Calculated properties

Mo2GeSi3 (P4mm)
functional: r2SCAN meta-GGA
a: 3.232 Å
c: 7.922 Å
volumetric mass density: 6.998 g/cc
average nearest-neighbor distance: 2.594 Å
closest atom–atom distance: 2.561 Å

orthorhombic perovskite HfCaS3
functional: HSE06 hybrid DFT
a: 6.995 Å
b lattice parameter: 9.571 Å
c: 6.546 Å
volumetric mass density: 4.770 g/cc
average nearest-neighbor distance: 2.587 Å
closest atom–atom distance: 2.528 Å
observed: a = 6.98, b = 9.54, c = 6.52 Å (quoted experimental cell, on the paper's own axes)

Ag2SiS3 (P2_1/c), substitutional antimony on the sulfur site (site 3 of 3), 1 in every 12 substituted
functional: HSE06 hybrid DFT
a: 6.966 Å
b lattice parameter: 6.713 Å
c: 13.84 Å
average distance from the impurity site to its closest neighbour: 2.524 Å
volume change per atom: 4.057 %

AuV4C2S (P-6m2), substitutional titanium on the vanadium site (site 2 of 2), 1 in every 16 substituted
functional: r2SCAN meta-GGA
a: 3.050 Å
c: 11.80 Å
⟨d_NN⟩ (dopant site, 3-fold coordination): 2.092 Å
volume change per atom: 0.720 %